Calculated properties

| crystal | space group | case | functional | remark | result | measured |
|---|---|---|---|---|---|---|
| monoclinic Ag2CdPbO4 | P2/m | - | MACE-MPA-0 (machine-learned potential) | - | lowest zone-center optical phonon frequency (negative if imaginary) -31.02 1/cm | - |
| tetragonal Ta2Pt2AlIn | P-4m2 | - | r2SCAN+rVV10 | - | average electron effective mass 0.23 m_0 | - |
| orthorhombic YRuIr | Imma | - | r2SCAN | - | mean atomic volume 17.8 Å^3/atom | - |
| Ga4TeS3 | Pm | +3.38% shear strain between [100] and [010] | SCAN | - | calculated minimum vertical band gap 1.452 eV | - |
| rhombohedral BiVF6 | R-3 | lattice fixed to that of BiCrF6 | HSE06 | - | largest atomic spin magnetic moment 1.869 μ_B | - |
| monoclinic La2ScInO6 | P2_1/c | at p = 6 GPa | HSE06 | doubtful | hole effective mass (harmonic mean over directions) 1.179 m_0 | - |
| trigonal Mo2N | P-31m | - | OFR2 | - | mean atomic volume 12.1 Å^3/atom | Mo2N (I41/amd): volume = 11.76 Å³/atom (diffraction) |
| Ti2CoNiSi2 | R3m | - | PET-OMat-S (machine-learned potential) | - | lowest zone-center optical phonon frequency (negative if imaginary) 119.5 1/cm | - |